DFT results

Task: estimate the PET-OMAD-S (machine-learned potential) result for La4Al3Cd in C2/m.
Answer: lowest zone-center optical phonon frequency (negative if imaginary) 73.68 cm-1

Q: What does rVV10 give for C14H10 in P2_1 (at p = 3 GPa) (remark: doubtful: the cell isn't fully relaxed)?
A: The lowest zone-center optical phonon frequency (negative if imaginary) is 48.43 cm-1.

Task: estimate the DFT (PBEsol) result for ordered TiFeRhAl0.5Ga0.5 in P-4m2.
Answer: near-Fermi-level density of states (DOS, window half-width ≈ 0.2 eV) 0.132 states/eV per atom, G_Hill 117.9 GPa, modulus of elasticity (Hill average) 299.5 GPa, C11 374.8 GPa, C12 135.4 GPa and C13 140.7 GPa

Q: What does r2SCAN meta-GGA give for HfPdMn in I4mm (remark: not the ground state)?
A: The polycrystalline longitudinal elastic wave velocity vl is 4.268 km/s, the aggregate shear-wave velocity VS is 2.215 km/s and the Debye temperature from elastic constants is 287.4 K.

Q: What does HSE06 hybrid DFT give for BaCuZn3 in Pm-3m (using the BaPtZn3 cell parameters)?
A: The calculated bandgap energy is 0.00 eV.

Q: What does r2SCAN meta-GGA give for ZnS in P6_3mc (uniaxial strain ε = +2.4% along [11-20])?
A: The atomic volume is 19.7 Å³ per atom.
Experimentally, unstrained ZnS (4-layer polytype, P63mc) has a volume of 19.81 Å³/atom (diffraction).

Task: estimate the r2SCAN meta-GGA result for WRuCu in I4mm ((110)-plane biaxial strain: +1%).
Answer: lattice strain perpendicular to the (110) planes -0.598 %

Task: estimate the SOGGA result for Pb2Mn2STe3 in C2/m (on the lattice of Pb2Cd2STe3).
Answer: calculated bandgap energy 0.19 eV

Q: What does r2SCAN+D3(BJ) give for CBrN in Pmmn (at p = 1.5 GPa) (remark: doubtful)?
A: The electron band mass is 0.82 m_0.

Task: estimate the DFT (PBEsol) result for chalcopyrite AgGaS2 in I-42d (-1.6% biaxial strain in the (100) plane).
Answer: direction-averaged hole mass mh (harmonic mean) 0.364 m_0, E_strain 2.341 meV/atom and average in-plane stress (σxx + σyy)/2 (tensile > 0) -1.055 GPa

Task: estimate the DFT (PBEsol) result for W2CoIr in Pmma ((010)-plane biaxial strain: -0.75%).
Answer: atomic volume 13.7 Å³ per atom

Task: estimate the PET-OMat-S (machine-learned potential) result for Ta2MoGe2Si4 in C2 (at p = 9 GPa).
Answer: atomic volume 14.2 Å³ per atom